crystal & symmetry & system & functional & mean atomic volume [A^3/atom] & experiment \\
\hline
GdBi2O4I & P4/mmm & at a pressure of 4 GPa & GGA-PBEsol & 17.3 & GdBi2O4I (P4/mmm) at ambient pressure: volume = 18.45 Å³/atom (diffraction) \\